Calculated properties

- hexagonal-diamond germanium, under biaxial strain of +1.2% in the (10-10) plane: DFT (PBEsol) c 6.675 Å, density ρ 5.183 g cm⁻³, mean distance to the closest neighbouring atom 2.459 Å, shortest center-to-vertex distance in the Ge coordination polyhedron 2.459 Å, maximum distance from Ge to its first-shell neighbors 2.492 Å, strain perpendicular to the (10-10) plane -0.504 % [measured: Ge (P63/mmc): a = 3.986, c = 6.577 Å (nanostructure, synchrotron X-ray diffraction); unstrained Ge (Fd-3m): density 5.33 g/cm³ (300 K)]
- CoAu2InBi (P3m1): DFT (r2SCAN) net magnetization 0.41 Bohr magnetons per atom
- Ag2PbGeTe4 (Ama2), under biaxial strain of -2.4% in the (001) plane: DFT (r2SCAN) calculated VBM–CBM gap 0.72 eV
- NiWO4 (P2/c), -2.4% uniaxial strain along [001]: DFT (r2SCAN) volume 10.6 A^3/atom [measured: unstrained NiWO4 (P2/c): volume 10.65 Å³/atom (diffraction)]
- NaICl2 (R-3m): DFT (PBE) lowest optical phonon frequency at Γ (imaginary shown as negative) 74.58 1/cm
- cadmium germanium nitride (CdGeN2) (P3m1): RPBE bulk modulus B_0 97 GPa
- Ga4PAs2Sb (Amm2): PET-OMat-S (machine-learned potential) Voigt–Reuss–Hill shear modulus 36.09 GPa, Young's modulus (Voigt–Reuss–Hill average) 89.35 GPa, VRH Poisson's ratio 0.238, Vickers hardness predicted by an empirical model 5.449 GPa, longitudinal sound velocity v_l (polycrystalline) 4.624 km s⁻¹, transverse elastic wave velocity in the polycrystal 2.712 km s⁻¹
- Fe2Co2PtNi3 (Pmm2): EAM (force field) Voigt–Reuss–Hill shear modulus 56.94 GPa, Young's modulus (Voigt–Reuss–Hill average) 154.0 GPa, VRH Poisson's ratio 0.352, longitudinal sound velocity v_l (polycrystalline) 4.773 km s⁻¹, transverse elastic wave velocity in the polycrystal 2.280 km s⁻¹, Debye temperature derived from elastic moduli 339.4 K
- YVB3C (Pbam): DFT (PBE) ΔH_f -0.56 eV per atom
- Pb2TiSnO6 (Pmm2), under biaxial strain of -1.2% in the (001) plane: SevenNet-0 (machine-learned potential) (remark: doubtful: it relaxed to a cell whose proportions differ from the given one's by over 8%) E_strain 0.611 meV/atom, average in-plane stress (σ_xx + σ_yy)/2 (tensile > 0) 2.122 GPa
- Ti3VO8 (Cm), under biaxial strain of -1% in the (001) plane: DFT (r2SCAN) a-axis lattice constant 12.08 Å, lattice parameter b 3.703 Å, c 6.560 Å, density ρ 3.812 g cm⁻³, mean distance to the closest neighbouring atom 1.830 Å, shortest center-to-vertex distance in the V coordination polyhedron 1.669 Å
- AgCuCl2 (R3m): AM05 CBM effective mass 0.21 m_0
- SnSi4C5 (Cm), uniaxial [010] strain of +0.5%: PET-OMAD-S (machine-learned potential) volume 11.3 A^3/atom
- RuCoH3 (Cmcm), on the lattice of ZrCoH3: optB86b-vdW net magnetization 0.46 Bohr magnetons per atom
- Pb5S4Se (I-4m2): RPBE volume 39.8 A^3/atom
- HfSn2SiO8 (Cmmm), +3% biaxial strain in the (001) plane, other dimensions held: DFT (PBEsol) lowest optical phonon frequency at Γ (imaginary shown as negative) 105.9 1/cm, average high-frequency dielectric constant 4.574, static refractive index n(0) averaged over directions 2.139